Calculated properties

monoclinic PbAlAg<sub>4</sub>Sr<sub>2</sub>Ge<sub>2</sub> in C2, no. 5 by r2SCAN+rVV10 -> calculated band gap 0.00 eV
tetragonal Cs<sub>2</sub>GeCl<sub>5</sub>Br in I4mm, no. 107 by PBEsol+D3 -> calculated band gap 1.27 eV
monoclinic Zn<sub>3</sub>PbSe<sub>2</sub>Te<sub>2</sub> in Cm, no. 8 by LDA -> calculated band gap 0.00 eV
trigonal SnCdSeO<sub>6</sub> in P312, no. 149 by HSE06 -> calculated band gap 2.94 eV
orthorhombic GeN in Pnnm, no. 58 by HSE06 -> calculated band gap 2.01 eV
CSi7 in Amm2 by MN15-L -> calculated band gap 0.00 eV
monoclinic BiSc<sub>2</sub>S in C2/m, no. 12 by HSE06 -> calculated band gap 0.00 eV
monoclinic HfS<sub>3</sub> in P2<sub>1</sub>/m, no. 11 by RS-DDH -> calculated band gap 2.06 eV [observed: band gap = 2.45 eV (monoclinic P2_1/m, single crystal, UV-VIS absorption)]